Simulation summary

1. strontium rhenium cadmium hydride SrReCdH7 in Imm2: r2SCAN cell volume per atom 11.2 Å^3/atom
2. PdCl2 in C2/m: r2SCAN+rVV10 cell volume per atom 22.9 Å^3/atom [measured: PdCl2 (Pnnm): volume 23.33 Å³/atom (diffraction)]
3. ZrTiN2 in P4/mmm: PBEsol cell volume per atom 10.7 Å^3/atom
4. CaAuIn2 in Cmcm: r2SCAN cell volume per atom 23.7 Å^3/atom [measured: volume 23.29 Å³/atom (diffraction)]
5. sodium platinum arsenide NaPtAs in P21/c: r2SCAN cell volume per atom 20.8 Å^3/atom
6. strontium tin sulfide SrSn3S4 in R3m: r2SCAN+rVV10 cell volume per atom 26.5 Å^3/atom
7. thorium nitride Th3N4 in R-3m: r2SCAN cell volume per atom 17.0 Å^3/atom [measured: volume 16.94 Å³/atom (diffraction)]
8. Hf-Ru-Be compound HfRuBe2 in Cmcm: r2SCAN cell volume per atom 12.8 Å^3/atom